At the r²SCAN+U level, Co2Sc3F15 (Amm2) shows a mean atomic volume of 15.5 A^3/atom. At the r²SCAN+rVV10 level, PtPoO4 (P2_1/c) shows a calculated electronic band gap of 0.37 eV. According to DFT-r2SCAN, Mo2FeB2 (Pbam) has a mean atomic volume of 10.6 A^3/atom. In experiments on Mo2FeB2 (P4/mbm), the volume is 10.60 Å³/atom (diffraction). According to DFT-r2SCAN, Ra2SiO4 (P3m1) has a calculated density of 6.66 g/cm3, an E_hull (compound itself excluded from the hull) of 320 meV per atom and an E_coh per atom of 5.53 eV atom⁻¹.